Calculated properties

LaAl4Si3 (P-1); r²SCAN; atomic volume: 20.7 A^3/atom
Ti2VRu6Ge3 (I4/mmm); PBEsol (remark: the magnetic order is undecided); highest magnetic moment on any atom: 0.89 μ_B; magnetization: 0.00 T; absolute value of the spin polarization at E_F: 0.00 %; energy gain of the FM state over the most stable alternative spin configuration: -1 meV per magnetic atom
CsKCoH₃ (P3m1, no. 156); r²SCAN; mass per unit volume: 2.46 g/cm3; ΔE vs. competing phases: 103 meV/atom; cohesive energy E_c: 2.36 eV atom⁻¹; Fermi-level density of states: 0.20 per eV per atom
LaV₂Cu₂ (P3m1, no. 156); r²SCAN; ΔE_f: -0.01 eV atom⁻¹
triphylite (LiFePO₄); r2SCAN+U; K_0: 100 GPa; vs observed: bulk modulus = 99 GPa (olivine, powder, 300 K, equation of state from X-ray diffraction)
Cu₄In₃AlSe₈ (P1, no. 1); HSE06, with r2SCAN's spin-orbit correction; computed band gap E_g in the photovoltaic cell: 1.05 eV; vs observed: CuIn0.75Al0.25Se2 (alloy, I-42d): band gap = 1.2 eV (film, optical transmission)
AuP (P2₁/c, no. 14); r2SCAN+rVV10; mass per unit volume: 8.33 g/cm3; cohesive energy E_c: 3.78 eV atom⁻¹
Ga₅RuO₄ (C2/m, no. 12); r²SCAN; atomic volume: 12.1 A^3/atom
CaV₂TcO₈ (C2/m, no. 12), start: r²SCAN; DFT (r2SCAN); r²SCAN bandgap before the G₀W₀ correction: 1.60 eV
In₂AlAsP₂ (P1, no. 1); r2SCAN+rVV10; ΔE_f: -0.46 eV atom⁻¹
Rh2O3(II)-type Al₂O₃; diffusion Monte Carlo on cohesion (with LDA's fixed nodes); diffusion Monte Carlo cohesive energy: 6.35 eV atom⁻¹; vs observed: Al2O3 (phase not stated): cohesive energy = 6.386 eV per atom (heats of formation)
Zn₂O(CN₂) (P4/nmm, no. 129); r2SCAN+rVV10; total magnetic moment per atom: 0.00 μB/atom